[DFT (r2SCAN)] cubic NaCd2 (space group Fd-3m): cell volume per atom = 24 A^3/atom
[r2SCAN+U+rVV10] monoclinic NaMn4O8 (space group C2/m): E_form = -1.9 eV/atom
[r2SCAN+U+rVV10] tetragonal CrTi2O6 (space group P42/mnm): calculated density = 4.47 g cm⁻³, formation energy with respect to competing phases = 50 meV per atom
[hybrid DFT (HSE06)] orthorhombic BaCu2SiSe4 (space group I222): theoretical E_g^dir = 1.50 eV [experiment: BaCu2SiSe4 (P3221): band gap = 2.62 eV (powder)]